First-principles data

crystal, space group, system, theory, remark, result, experimental value
orthorhombic WMoS₄, Pmmn, -, PBE+D3(BJ), -, directionally averaged hole effective mass (harmonic mean) 0.682 m_e, -
monoclinic Hf₂ZrTiSi₄, Pm, "neutral Hf vacancy (V(Hf)) (site 1 of 2), 32-atom supercell, referenced to the pure elements", DFT-r2SCAN, doubtful: it includes the strain energy of another functional's geometry, energy of formation 3.70 eV, -
fcc aluminum, -, "(111) facet, 14.0-Å-thick slab", DFT-r2SCAN, -, electron work function 4.05 eV, "work function = 4.25 eV (fcc, (111) face)"
ClNNaSc, R3m, "neutral Sc antisite on the Na site, 52-atom cell", HSEsol, -, calculated width of the largest electronic gap close to E_F 3.576 eV; calculated gap between the highest occupied and lowest unoccupied levels 0.977 eV; total magnetization of the cell 2 μB; maximum local spin moment 0.316 μB, -